Computed values

Crystal & Space group & Case & Functional & Remark & Result & experiment \\
\hline
epsilon-iron & - & (10-10)-plane biaxial strain: +2.25% & r²SCAN & doubtful; without LO-TO splitting & highest optical phonon frequency at Γ 292 cm^-1 & - \\
tetragonal BTO & P4mm, no. 99 & (100)-plane biaxial strain: +1.5% & LDA & - & electron effective mass m* 0.56 m_0 & unstrained BaTiO3 (P4mm): electron mass 6.5 m_e \\
Rb4Sb3Br3 & Cm, no. 8 & - & PBEsol & - & volume per atom 39.8 Å³/atom & - \\
PbCdSe2 & Cm, no. 8 & - & r²SCAN+rVV10 & - & theoretical Eg 0.00 eV & - \\
face-centered cubic molybdenum & - & - & r²SCAN & - & volume per atom 15.9 Å³/atom & Mo (Im-3m): volume 15.59 Å³/atom (diffraction) \\
PtSn4 & Ccce & -1.5% uniaxial strain along [001] & MS2 & - & density of states N(E) averaged over approximately EF ± 0.2 eV 0.341 states/eV per atom & - \\
tetragonal gamma-lithium aluminum oxide & - & (001)-plane biaxial strain: +0.8% & PBEsol & - & lowest optical phonon frequency at Γ (imaginary shown as negative) 122.6 cm^-1; mean high-frequency relative permittivity 2.775; zero-frequency electronic refractive index (directional average) 1.666; birefringence n∥ − n⊥ relative to the optic axis -0.022 & unstrained LiAlO2 (γ, P41212): refractive index 1.6014 (single crystal, at 633 nm, along c) \\
Zn4GeSiO8 & P3m1, no. 156 & - & rigid-ion Morse (force field) & - & bulk elastic modulus 115 GPa & - \\
Ba2RuNbO6 & P4/mmm, no. 123 & biaxially strained by +3% in the (001) plane, cell otherwise fixed & PBE & - & density of states N(E) averaged over approximately EF ± 0.2 eV 0.280 states/eV per atom; spin polarization P close to the Fermi level -44.68 %; max. atomic spin moment ms 1.075 μB; E(ε) − E(0) 26.35 meV atom⁻¹; average of the two in-plane principal stresses (tension taken as positive) 9.810 GPa & - \\
Hg3Zn5S8 & Pm & +3% uniaxial strain along [010], other dimensions held & PET-OMAD-S (machine-learned potential) & - & E(ε) − E(0) 5.704 meV atom⁻¹; σ_uniaxial (tensile > 0) 2.805 GPa & - \\
LiAgS2 & Pnnm, no. 58 & - & LDA & - & theoretical smallest direct gap 0.752 eV & - \\
CrB-type strontium monosilicide & - & - & r²SCAN & - & volume per atom 27.7 Å³/atom & volume 27.64 Å³/atom (diffraction) \\
calcium phosphide & P-3m1, no. 164 & - & AM05 & - & directionally averaged hole effective mass (harmonic mean) 0.429 m_0 & - \\
AuAgHg2 & Fm-3m, no. 225 & - & MACE-MPA-0 (machine-learned potential) & - & C11 53.55 GPa; C12 69.16 GPa; C44 12.05 GPa & - \\
SnSi2CGe2 & Cm & +3.38% shear strain between [001] and [010] & LDA & - & density of states N(E) averaged over approximately EF ± 0.2 eV 0.162 states/eV per atom; E(ε) − E(0) 4.930 meV atom⁻¹; stress in shear 2.548 GPa & - \\
ScIn2GaO6 & R-3, no. 148 & R-3 ordering, 0% unlike pairs & PBE & - & total energy with respect to the R3-ordered phase -6.085 meV atom⁻¹ & - \\
Cd2MnSeTe2 & Imm2 & -3% biaxial strain in the (001) plane, other dimensions held & LDA & doubtful: the gap is so narrow that the bands may be inverted & electron effective mass m* 0.20 m_0 & - \\
WBiF & P-6m2, no. 187 & under an applied pressure of 1 GPa & rev-vdW-DF2 & - & lattice parameter a 3.094 Å; lattice parameter c 13.46 Å; theoretical density 12.26 g cm⁻³; average nearest-neighbour interatomic distance 2.644 Å; average of the 9 shortest interatomic distances from the Bi site 3.042 Å & - \\
wurtzite InAs & P63mc & - & GFN1-xTB (tight binding) & - & volume per atom 28.1 Å³/atom & InAs (F-43m): volume 27.79 Å³/atom (diffraction) \\
zinc-blende boron phosphide & - & - & r²SCAN+D3(BJ)-ATM & - & low-frequency dielectric constant 8.8 & static permittivity 11 (zincblende, 300 K) \\
GeSi2N4 & R3m, no. 160 & - & mBJ & - & theoretical Eg 3.80 eV & - \\
Sr2HfTiO6 & Pmm2, no. 25 & (001)-plane biaxial strain: +3% & PBEsol & doubtful & directionally averaged hole effective mass (harmonic mean) 1.452 m_0 & - \\
Rb2K2Ni3O6 & C2/m, no. 12 & - & PBE+U & - & formation enthalpy -1.26 eV/atom & - \\
YLuSi2O7 & C2, no. 5 & biaxially strained by +1.6% in the (001) plane, cell otherwise fixed & vdW-DF2 & - & theoretical smallest direct gap 4.490 eV & - \\